DFT results

formula  space group  case  theory  volume [Å³/atom]  experimental value
Nb6AlBi  Pmma  -  r²SCAN  19.7  -
Rb₈PtTe₃  Pm-3m  -  HSE06+D3  45.5  -
Tm₇P₃S₆  P-31m  -  r2SCAN+rVV10  23.1  -
Cs6Ta3Ni3Zn4As10  P-4m2  -  r²SCAN  26.1  -
Y3GeSi4  Amm2  -  HSE06  20.0  -
MoRe2As7  I4/mmm  no spin  r2SCAN+rVV10  16.9  -
Ag₂MoO₄  Pnnm  -  r2SCAN+rVV10  13.0  Ag2MoO4 (Fd-3m): volume 14.45 Å³/atom (298 K, diffraction)
Ti₃Cu₂Ag  P4/nmm  -  r²SCAN  15.3  -
BaB2S  P4/nmm  -  r2SCAN+rVV10  18.7  -
Mg₉Zn₈Mn₈O₂₅  I4/mmm  -  r²SCAN  9.9  -
B₉₆CO₁₅  R3m  -  r²SCAN  7.3  -
PbCu₄Au₃O₁₂  P2  -  r²SCAN  12.0  -
Cs₂PtO₂  I4/mmm  -  r2SCAN+rVV10  26.9  -
Rb3Mo10N15  Amm2  -  r²SCAN  12.8  -
Zr₄Si₄As₂SeS  P4mm  -  r²SCAN  18.0  -
Na₂Si₂O₅  P2/c  -  r2SCAN+rVV10  13.9  Na2Si2O5 (P21/c): volume 12.80 Å³/atom (diffraction)